Calculated properties

Calculations on CaSn4Se3S2 (space group Cm) with PET-OMat-S (machine-learned potential) yield a volume per atom of 26.7 Å3/atom.
With OFR2, we obtain for hexagonal Ta2VN3 (space group P-62c) a DOS near E_F (about ±0.4 eV) of 0.271 states/eV per atom.
With LDA, we obtain for trigonal Ga3AlN2P2 (space group P3m1) ([11-20] axis strained uniaxially by -0.75%) a DOS near E_F (about ±0.2 eV) of 0.092 states/eV per atom.
Calculations on CsKPdO2 (space group C2/m) with LDA yield a volume per atom of 17.2 Å3/atom.
With LDA, we obtain for chalcopyrite silver gallium diselenide a minimum optical phonon frequency ω_min at the Γ point (imaginary modes negative) of 28.50 cm-1.
With evGW@r2SCAN, we obtain for triclinic InPS3Se (space group P1) (+3% strain along the [001] axis, no transverse cell relaxation) a computed lowest direct band-gap energy E_dir of 4.089 eV.
Calculations on ScIn2N3 (space group P-3m1) with SevenNet-0 (machine-learned potential) yield a c44 of 62.77 GPa, a ν (Hill average) of 0.305, an isotropic aggregate V_P of 6.066 km s⁻¹, a polycrystalline transverse sound velocity of 3.212 km s⁻¹ and a Debye temperature derived from elastic moduli of 459.7 K.
Calculations on tetragonal Rb2ZnGeSe4 (space group I-42m) with DD-RSH-CAM yield a computed energy band gap of 3.42 eV.
With HSE06+BSE, we obtain for rhombohedral ZnHfO3 (space group R3c) (+1.5% strain along the [1-100] axis, no transverse cell relaxation) a real part of the complex refractive index at 589 nm with excitonic effects of 2.182.
With PBEsol, we obtain for orthorhombic Al5PAs2Sb2 (space group Imm2) an enthalpy of formation of -0.31 eV atom⁻¹.
With r2SCAN+rVV10+SOC, we obtain for rhombohedral Nb2Zr2C3 (space group R3m) a DOS near E_F (about ±0.2 eV) of 0.410 states/eV per atom.
Calculations on monoclinic Fr3Cs3H2Br4 (space group C2/m) with PET-MAD-S 1.6 (machine-learned potential) (remark: without LO-TO splitting) yield a highest-frequency Γ mode without LO–TO splitting of 475 cm-1.
Calculations on monoclinic La3Tl3S3Te2Se (space group Cm) with HSE06 yield a volume per atom of 33.1 Å3/atom.
With SevenNet-l3i5 (machine-learned potential), we obtain for orthorhombic MnPtNi4 (space group Cmmm) a B_0 of 169 GPa.
Calculations on Ba2ZrPbO6 (space group Fm-3m) (+0.5% uniaxial strain along [111]) with HSE06+BSE yield a real part of the complex refractive index at 589 nm with excitonic effects of 2.230.
With r²SCAN, we obtain for full-Heusler TiFe2Ge a minimum optical phonon frequency ω_min at the Γ point (imaginary modes negative) of 246.8 cm-1.
Calculations on orthorhombic Y2InSn (space group Amm2) with r²SCAN yield a volume per atom of 27.9 Å3/atom.
With LAK, we obtain for Ba2SrSc (space group F-43m) a computed energy band gap of 0.00 eV.
Calculations on monoclinic K2CdCl4 (space group C2/m) with LDA (remark: doubtful: it relaxed to a cell whose proportions differ from the given one's by over 8%) yield a m_e* of 0.39 m₀.
Calculations on CoTe5 (space group P2/m) (at 3 GPa) with PBEsol yield a DOS near E_F (about ±0.2 eV) of 0.582 states/eV per atom.
Calculations on W3Mo5 (space group P4mm) with PBEsol yield a B_0 of 297 GPa.
Calculations on cubic GaAl6BN8 (space group F-43m) with r²SCAN (remark: without LO-TO splitting) yield a highest-frequency Γ mode without LO–TO splitting of 796 cm-1.
Calculations on LiGaSe2 (space group I-42d) with PBEsol (remark: without LO-TO splitting) yield a highest-frequency Γ mode without LO–TO splitting of 341 cm-1.
With PBEsol, we obtain for tetragonal TiRuPdGa (space group I-4m2) a volume per atom of 14.1 Å3/atom.
Calculations on tetragonal SrCu2SiS4 (space group I-42m) ((001) plane strained biaxially by +3.6%, remaining dimensions unchanged) with PBEsol yield a minimum optical phonon frequency ω_min at the Γ point (imaginary modes negative) of 31.93 cm-1.
With r²SCAN, we obtain for monoclinic In3GaP2Sb2 (space group C2/m) (using the In3GaAs2Sb2 cell parameters) a DOS near E_F (about ±0.2 eV) of 0.453 states/eV per atom.
Calculations on tetragonal Nb5Ru (space group P4/mmm) with r²SCAN yield a DOS near E_F (about ±0.2 eV) of 0.766 states/eV per atom.
Calculations on stannite Ag2CdSnS4 with HSE06 yield a volume per atom of 24.8 Å3/atom.
With r²SCAN, we obtain for tetragonal Ta7Pt (space group I4/mmm) a volume per atom of 17.5 Å3/atom.
With vdW-DF-cx, we obtain for tetragonal BaMgAsF (space group P4/nmm) a volume per atom of 22.7 Å3/atom.
As measured, Ag (Fm-3m) has a volume of 17.06 Å³/atom (diffraction). With PBEsol, we obtain for Ag (space group Fm-3m) a volume per atom of 16.6 Å3/atom.
Experimentally, HgF2 (Fm-3m) has a volume of 14.17 Å³/atom (diffraction). Calculations on cubic mercury(II) fluoride (space group Fm-3m) with r²SCAN yield a volume per atom of 14.3 Å3/atom.